Computed values

* AlGa3P4 (P-43m), +2.4% biaxial strain in the (001) plane, other dimensions held: GGA-PBEsol ε_s 12.8
* RhCuAl4 (Cmmm), at 15 GPa: r²SCAN mean density of states in a window of roughly ±0.2 eV centred on E_F 0.346 states/eV per atom
* PbZnGeSe4 (I-4), on the lattice of PbZnSiSe4: GGA-PBEsol computed bandgap energy 0.54 eV
* Y3Sc2InN6 (P3m1): PET-OMat-S (machine-learned potential) C44 93.55 GPa, ν_VRH 0.237, polycrystalline longitudinal elastic wave velocity v_l 7.268 km s⁻¹, aggregate shear-wave velocity V_S 4.264 km s⁻¹, elastic-constant Debye temperature T_D 593.2 K
* WMoC2 (P63/mmc), -1.5% biaxial strain in the (0001) plane: PET-OMat-S (machine-learned potential) ΔE vs. the undeformed cell 11.05 meV atom⁻¹, average of the two in-plane principal stresses (tension taken as positive) -11.56 GPa
* 4H-Si (P63/mmc): TPSS mean atomic volume 20.2 Å3/atom; vs experiment: Si (Fd-3m): volume 20.02 Å³/atom (298 K, diffraction)
* CaSn (Cmcm): WC (remark: doubtful) average Fermi velocity 4.147 10⁵ m/s
* Ge2Sn3Si3 (R3m), at 0.5 GPa: GGA-PBEsol a 4.176 Å, c 40.88 Å, ρ_calc 4.725 g cm⁻³, mean NN distance 2.508 Å, min. Sn–1NN distance 2.571 Å, longest Sn bond length in the first coordination shell 2.648 Å
* AgMn2InTe4 (I-42m): GGA-PBE computed direct gap E_g,dir 1.108 eV
* Pb2SbCl (P4/mmm): GGA-PBE a 4.559 Å, c 6.255 Å, ρ_calc 7.300 g cm⁻³, mean NN distance 3.128 Å
* CuCrS2 (R3m): LAK magnetic moment per atom 0.75 Bohr magnetons per atom
* rhombohedral BaTiO3 (R3m): GGA-PBEsol ε_s 49.6; vs experiment: static permittivity 500 (trigonal, 173 to 203 K, approximate, below 1e8 Hz)
* LuTaP2Cl2 (R-3m), at 6 GPa: GGA-PBEsol mean density of states in a window of roughly ±0.2 eV centred on E_F 0.498 states/eV per atom
* Al2AsSb (R3m): PBEsol+D3(BJ) formation energy -0.18 eV per atom
* B6N5Sb (R32): rev-vdW-DF2 (remark: doubtful) electron effective mass m* 0.92 mₑ
* Al8P5As3 (Pm), on the lattice of Ga8P5As3: GGA-PBEsol computed direct gap E_g,dir 1.650 eV
* MnFe2PdB2 (Cmm2), +3% biaxial strain in the (100) plane: PET-OMat-S (machine-learned potential) ΔE vs. the undeformed cell 16.77 meV atom⁻¹, average of the two in-plane principal stresses (tension taken as positive) 8.827 GPa
* rock-salt MoN: r²SCAN mean density of states in a window of roughly ±0.2 eV centred on E_F 0.840 states/eV per atom, average Fermi velocity 5.991 10⁵ m/s
* Mn2FeSb (F-43m): GGA-PBEsol (remark: doubtful) formation energy 0.08 eV per atom
* ErCoZn3 (Pm-3m): GGA-PBE mean atomic volume 16.6 Å3/atom
* SnPI (Cm), +2.25% shear strain between [010] and [001]: GGA-PBEsol (remark: doubtful) electron effective mass m* 0.23 mₑ
* Co3Ni (P2/m): GGA-PBEsol min. Ni–1NN distance 2.429 Å, longest Ni bond length in the first coordination shell 2.461 Å
* Sr2CuTeO6 (I4/m): GGA-PBEsol magnetic moment per atom 0.10 Bohr magnetons per atom
* Ag2CuSn (P21/m), +3% biaxial strain in the (001) plane: revPBE mean density of states in a window of roughly ±0.2 eV centred on E_F 0.257 states/eV per atom
* PbGe9 (Imm2): PET-OMat-S (machine-learned potential) mean atomic volume 25.7 Å3/atom
* Li2ScTa (Pmm2), -0.75% uniaxial strain along [100]: vdW-DF2 average Fermi velocity 2.850 10⁵ m/s, ΔE vs. the undeformed cell 0.215 meV atom⁻¹, uniaxial tensile stress (negative in compression) -0.673 GPa
* NbMoTe4, sheet: GGA-PBE mean density of states in a window of roughly ±0.2 eV centred on E_F 0.739 states/eV per atom, average two-dimensional elastic modulus E_2D 55.14 N/m
* TiSiC2 (P3m1): GGA-PBEsol formation energy 0.28 eV per atom
* GaLu3O6 (Cm): GGA-PBE ρ_calc 8.314 g cm⁻³, mean NN distance 2.045 Å, a 11.91 Å, b-axis lattice constant 3.331 Å, c 7.265 Å, lattice angle β of the conventional cell 106.8 degrees
* PdSe (P42/m): PET-OMat-S (machine-learned potential) mean atomic volume 20.5 Å3/atom; vs experiment: PdSe (P42/mbc): volume 19.50 Å³/atom (153 K, diffraction)
* Ba2ZrRuO6 (Fm-3m): SevenNet-0 (machine-learned potential) formation energy -2.53 eV per atom
* Sr2HfTiO6 (Amm2): SevenNet-l3i5 (machine-learned potential) mean atomic volume 13.4 Å3/atom